According to r²SCAN+rVV10, protactinium diantimonide (P4/nmm) has a formation energy of -0.63 eV per atom.

According to GGA-PBEsol, LuAcS3 (Pnma) has a formation energy of -2.18 eV per atom.

According to r²SCAN, Co1 Sb2 Zr6 (P-62m) has a phonon-limited resistivity at 300 K of 57.2 μΩ cm.

According to r²SCAN, Co1 Cu5 Li6 O12 (C2/m) (remark: the magnetic order is undecided) has a largest atomic moment of 0.37 μB, a magnetisation of 0.05 T, a size of the spin polarisation at Fermi level of 16 % and a lead of parallel spins over the best other order of -18 meV per magnetic atom.

At the r²SCAN level, Ga1 Ru3 Y2 (R-3m) shows a density of 8.51 g/cm³, a cohesive energy of 5.45 eV/atom and a states at Fermi level of 0.596 per eV per atom.

At the r²SCAN+rVV10 level, Pt1 S1 Se1 (P2/m) shows a density of 8.42 g/cm³, an energy above competing phases of 4 meV/atom and a cohesive energy of 4.41 eV/atom.

According to r²SCAN+rVV10, chromium oxybromide (Pmmn) has a volume of 17.3 Å³ per atom. In experiments on it, the volume is 17.40 Å³/atom (diffraction).

According to r²SCAN, LaAcO2Te (I4mm) has an electronic permittivity by r2SCAN of 5.88.

At the phonons alone in r²SCAN, at 300 K level, B1 lanthanum monosulfide shows a mean free path of electrons at 300 K in r2SCAN of 6.9 nm.

According to optB86b-vdW, TlGe3TeI5 (P3m1) has a magnetic moment of 0.00 μB per atom.

According to r²SCAN, Ag3Ir(CN)6 (P-31m) has a static dielectric constant of 4.1.

According to GGA-PBEsol, half-Heusler MgCuBi (F-43m) has a phonon-limited resistivity at 300 K along the best direction of 14.58 μΩ cm, a ratio of the highest to the lowest resistivity by direction of 1.00, a phonon-limited resistivity at 77 K by Ziman's formula of 2.86 μΩ cm, a rise of the phonon-limited resistivity with temperature at 300 K of 0.35 % per K, a Drude lifetime of the electrons at 300 K of 22.7 fs and a plasma energy in PBEsol of 3.84 eV.

According to r²SCAN+rVV10, Ba1 Bi2 Cd1 (I4/mmm) has a plasmonic quality −ε1/ε2 at 555 nm of 0.00, a reflectance at 555 nm of 41 %, a transmittance of daylight through a film 10 nm thick of 31 %, a contrast of the reflectance between polarisations at 555 nm of 8 points and a ratio of the second-greatest to the greatest of the three principal plasma energies of 1.

According to r²SCAN, Mg2RhPt (Fm-3m) has a calculated band gap of 0.00 eV.

According to r²SCAN, Bi1 Ca3 F4 (P4/mmm) has a formation energy of -3.43 eV per atom.

At the r²SCAN, of the electrons alone, at long wavelengths level, scandium molybdate (Pbcn) shows a refractive index of 1.784 and a birefringence of 0.031.

At the r²SCAN+D3 level, F6 H3 N1 (P1) shows a formation energy of -1.20 eV per atom.

According to r²SCAN+rVV10, Be5 F12 K1 Li1 (P21) has a magnetic moment of 0.00 μB per atom.

According to the Bethe-Salpeter equation (on r²SCAN's bands), lithium metagermanate (Cmc21) has a binding energy of the lowest singlet exciton by the Bethe-Salpeter equation of 0.958 eV, a height of the first bright exciton above the lowest singlet of 0.000 meV, a separation of the lowest singlet from the first that isn't dark of 0.000 meV, a total oscillator strength of the first bright exciton of 0.37 per nm³, a best-polarised oscillator strength of the first bright exciton of 1.1 per nm³ and a height of the lowest singlet exciton above the lowest triplet of 293.7 meV.

At the r²SCAN level, ZrV2O6Br2 (P-3m1) shows a static dielectric constant of 14.7.

At the r²SCAN level, Ni1 S6 Ti3 (R-3) shows a volume of 17.2 Å³ per atom. Measurements on it find a volume of 16.95 Å³/atom (diffraction).

At the r²SCAN level, N1 O1 Sc2 (R-3m) shows a phonon-limited resistivity at 300 K along the best direction in r2SCAN of 10.35 μΩ cm, a ratio of the highest to the lowest resistivity by direction in r2SCAN of 1.3, a phonon-limited resistivity at 77 K by Ziman's formula of 0.33 μΩ cm, a rise of the phonon-limited resistivity with temperature at 300 K in r2SCAN of 0.50 % per K, a Drude lifetime of the electrons at 300 K in r2SCAN of 13.3 fs and a plasma energy in r2SCAN of 5.73 eV.

According to r²SCAN, BaCN2 (R-3m) has a highest vibration at Γ, without the longitudinal shift of 2002 cm⁻¹, a strongest Raman line between 120 and 400 cm⁻¹ of 205 cm⁻¹, a scattering efficiency of the strongest Raman line between 120 and 400 cm⁻¹ of 791.4 10⁻⁹ per cm and steradian, a scattering efficiency of all the Raman lines between 120 and 400 cm⁻¹, longitudinal ones aside of 791.4 10⁻⁹ per cm and steradian and a share of the strongest Raman line between 120 and 400 cm⁻¹ in the spectrum's area of 88 %. In experiments on BaCN2 (tetragonal, I4/mcm), the highest zone-centre phonon is 1960 cm⁻¹ (powder, FT-IR).

At the r²SCAN level, Cu8 Li15 Sn6 (Fm-3m) shows a calculated band gap of 0.00 eV.